Calculated properties

Within PBE, a neutral cobalt-on-nickel antisite defect (CoNi) in cobalt nickel silicide CoNiSi4 (space group Pmmn) (periodic cell with 24 atoms) is found to have a density of states N(E) averaged over approximately EF ± 0.4 eV of 0.243 states/eV per atom.

Within PBE, a (11-20)-oriented PbSb2O6-type SrSb2O6 surface (space group P-31m) (8.1 Å thick film) is found to have an electron affinity χ of 5.2 eV.

Within PBE+D3(BJ), a 2D slab of 1T-VTe2 (space group P-3m1) (N = 2 layers) is found to have a mean nearest-neighbor separation of 2.674 Å, a height difference Δz between the highest and lowest atoms of 9.970 Å and a mean layer spacing of 6.486 Å.

A neutral sulfur vacancy defect (VS) (site 3 of 5) in W3MoS5Se3 (space group Cm) (24-atom cell, μi = μi(pure element)) was studied in LDA (remark: doubtful: it includes the strain energy of another functional's geometry), where its ΔEf equals 3.8 eV.

Sb substituting for S in HfSTe (space group P-6m2) (1 in 8) was studied in PBE+D3(BJ), where its ΔE_sub equals 2.2 eV.

Within PBE, substitutional arsenic on the sulfur site (AsS) in Li4SSe (space group R-3m) (25% As doping) is found to have a lattice parameter a of 4.207 Å, a unit-cell parameter c of 20.37 Å, a ⟨d⟩ from the doped site to its 8 NNs of 2.607 Å and a relative variation of the volume per atom of 2.630 %.

Within PET-OMat-S (machine-learned potential), Mg2Cd2TeSe3 (space group C2) is found to have a bulk modulus B0 of 42 GPa.

The (100) surface plane of cobalt nickel silicide CoNi2Si6 (space group I4/mmm) (3.8 Å thick film) was studied in PBEsol (remark: doubtful: it includes the strain energy of another functional's geometry), where its surface energy γ equals 1.7 J m-2.

a (10-10)-oriented hexagonal-diamond Ge surface (6.9 Å layer with hydrogen surface passivation) was studied in PBEsol, where its computed band gap equals 0.9 eV.

Within PBEsol, a (001)-oriented SnGeO4 surface (space group P-421m) (18.3 Å thick film) is found to have a mean nearest-neighbor separation of 1.933 Å, a slab thickness between the outermost nuclei of 16.95 Å and a closest atom–atom distance of 1.873 Å.

Within r2SCAN, InGaSbP (space group R3m) is found to have a computed band gap of 0.4 eV.

Within PBEsol, substitutional nitrogen on the carbon site (NC) in Si2CGe (space group Pmm2) (1-in-8 replacement) is found to have a density of states N(E) averaged over approximately EF ± 0.4 eV of 0.218 states/eV per atom.

Within PBE0@PBE, the (001) surface plane of yttrium niobium oxide YNbO4 (space group P2/c) (5.3 Å thick film) is found to have an ionisation energy of 8.8 eV.

the indium gallium antimonide In2Ga3Sb5 (space group P1) was studied in PBE, where its computed energy separation between the highest filled and lowest empty states equals 0.000 eV.

Within PBE, substitutional nitrogen on the oxygen site (NO) in PbSb2O6-type CaSb2O6 (space group P-31m) (2.08% N doping) is found to have a M_tot per cell of 1 μB and a max. atomic spin moment ms of 0.673 μB.

Within PBEsol, substitutional arsenic on the silicon site (AsSi) in WGeSi (space group I4mm) (1-in-9 replacement) is found to have a lattice parameter a of 3.263 Å, a unit-cell parameter c of 8.057 Å, a ⟨d⟩ from the doped site to its 10 NNs of 2.693 Å and a relative variation of the volume per atom of 0.899 %.

Within PBE, the (11-20) surface of Ge2STe (space group R3m) (6.0 Å film) (remark: doubtful: it includes the strain energy of another functional's geometry) is found to have a surface energy γ of 0.3 J m-2.

Within PBEsol, the (010) surface plane of TiAl2 intermetallic (space group Cmmm) (6.0 Å thick film) is found to have a mean nearest-neighbor separation of 2.719 Å, a slab thickness between the outermost nuclei of 4.198 Å and a closest atom–atom distance of 2.674 Å.

Within HSE06, substitutional chlorine on the sulfur site (ClS) (site 1 of 2) in Ga2Al2Se3S (space group P3m1) (12.5% Cl doping) (remark: doubtful) is found to have a M_tot per cell of 0.500 μB and a max. atomic spin moment ms of 0.024 μB.

Within LDA, the (10-10) surface plane of PdNi intermetallic (space group R-3m) (5.3 Å thick film) is found to have a computed band gap of 0.0 eV.

Within r2SCAN+rVV10, a sheet of HfTaSe4 (space group P2/m) (3 layers) is found to have a work function φ of 4.9 eV.

Experiment gives AlN (P63mc) a volume of 10.43 Å³/atom (diffraction). wurtzite AlN was studied in PBEsol, where its cell volume per atom equals 10 Å3/atom.

a (100)-oriented Ni2GeSi surface (space group Pmn21) (8.5 Å thick film) was studied in PBE, where its density of states N(E) averaged over approximately EF ± 0.2 eV equals 0.482 states/eV per atom.

Within r2SCAN, a (10-10)-oriented Ti3CN2 surface (space group P-3m1) (10.5 Å thick film) is found to have a work function φ of 3.9 eV.

Within PBEsol, a (111)-oriented W surface (space group Im-3m) (10.9 Å thick film) is found to have a mean nearest-neighbor separation of 2.600 Å, a slab thickness between the outermost nuclei of 9.479 Å and a closest atom–atom distance of 2.483 Å.

When Al2Cu (θ, I4/mcm) is measured, the density is 4.36 g/cm³. Al2Cu intermetallic (space group Cmcm) was studied in PBEsol, where its lattice parameter a equals 3.763 Å, its b-axis lattice constant equals 11.66 Å, its unit-cell parameter c equals 3.896 Å, its crystallographic density Dx equals 4.566 g/cm³, its mean nearest-neighbor separation equals 2.666 Å and its closest atom–atom distance equals 2.659 Å.

the molybdenum silicide MoSi (space group P213) was studied in LDA, where its density of states N(E) averaged over approximately EF ± 0.4 eV equals 0.645 states/eV per atom.

Within PBE, a (110)-oriented β-CoAl surface (10.1 Å thick film) is found to have a density of states N(E) averaged over approximately EF ± 0.2 eV of 0.626 states/eV per atom.

Within r2SCAN+rVV10, Al3InP2O10 (space group P1) (remark: doubtful: it includes the strain energy of another functional's geometry) is found to have a mixing energy relative to In2PO5 and Al2PO5 in the P-1 structure of -124.5 meV atom⁻¹.

a (11-20)-oriented WSiC2 surface (space group R3m) (4.7 Å thick film) was studied in PET-OMat-S (machine-learned potential), where its surface energy γ equals 2.0 J m-2.

The (10-10) surface of HfSi (space group P63/mmc) (15.9 Å film) was studied in MS2, where its density of states N(E) averaged over approximately EF ± 0.2 eV equals 0.237 states/eV per atom.

Within LDA, the (010) surface of SnSiO4 (space group Cmmm) (9.6 Å film) is found to have a surface energy γ of 1.6 J m-2.